Computed values

crystal  symmetry  case  functional  remark  result  experiment
Al2 Ge2 K1 Na1  P4mm  Si on the Ge site (Si_Ge) (site 2 of 2), 6.25% Si substitution  HSE06  -  calculated gap between filled and empty levels 0.198 eV  -
Pd5 V4  -  film with its surfaces parallel to the (001) planes, ~7 Å thick, outermost Pd replaced by Ni  PBEsol  -  mean distance to the nearest neighbour 2.456 Å; height between the outermost atoms 5.165 Å; distance from a replaced site to the nearest atom of the rest of the film 2.453 Å  -
Au2 Ge2 La1  P4/nmm  neutral vacancy on the Ge sublattice (V_Ge) (5-fold site), 30-atom host supercell, chemical potentials taken from the elemental phases  PET-OMAD-S (machine-learned potential)  -  defect formation energy 1.28 eV  -
Al2 Ga2 Se3 Te3  P1  -  HSE06  -  mean electron mass 0.25 m_e  -
(100)-oriented Hf2 Pd1 Si2 surface  C2/m  film thickness 17.9 Å  HISS  -  density of states within about 0.2 eV of the Fermi level 0.281 states/eV per atom  -
WRu2Ni  P4/mmm  neutral Ni-on-W antisite, 32-atom cell, from the pure elements  SevenNet-0 (machine-learned potential)  -  defect formation energy 1.07 eV  -
(010)-oriented Al1 Cu1 Ni1 surface  Cmcm  film thickness 11.7 Å  HSEsol  doubtful: it includes the strain energy of another functional's geometry  surface energy 2.26 J/m2  -
epsilon-indium monoselenide  -  -  r2SCAN+rVV10  -  calculated widest gap near the Fermi level 0.800 eV; calculated gap between filled and empty levels 0.800 eV  band gap 1.31 eV (4 K, near-band-edge photoluminescence peak)
C4 Mg1 Sr1  C2/m  -  RPA@r2SCAN  doubtful: the cell and its end members may not have kept one structure  energy of mixing from MgC2 and SrC2 in the C2/m structure -4.336 meV/atom  -
americium oxybromide  -  Y on the Am site (Y_Am) in a sheet, 25% Y substitution  mTASK  doubtful  density of states within about 0.4 eV of the Fermi level 0.750 states/eV per atom; spin polarisation near the Fermi level 100 %  -
(11-20)-oriented As1 Au1 N2 Ti4 surface  P-6m2  film thickness 4.6 Å  rev-vdW-DF2  -  density of states within about 0.2 eV of the Fermi level 0.632 states/eV per atom  -
MgZn2Te3  Cc  (010) surface, 6.6 Å film  PBEsol  -  calculated band gap 1.73 eV  -
PtPb2  I4/mcm  (100) surface, 10.5 Å film  r2SCAN  -  work function 3.78 eV  -
Cs1 Na2 S4 Ta1  I-42m  -  HSE06  -  calculated widest gap near the Fermi level 3.569 eV; calculated gap between filled and empty levels 3.569 eV  -
SrGaAlSe4  P4/nbm  (100) surface, 3.8 Å film  LDA  doubtful: it includes the strain energy of another functional's geometry  surface energy 0.36 J/m2  -
(110)-oriented Al1 Cu2 Pt1 surface  F-43m  film thickness 4.2 Å  HSE06  -  calculated band gap 0.00 eV  -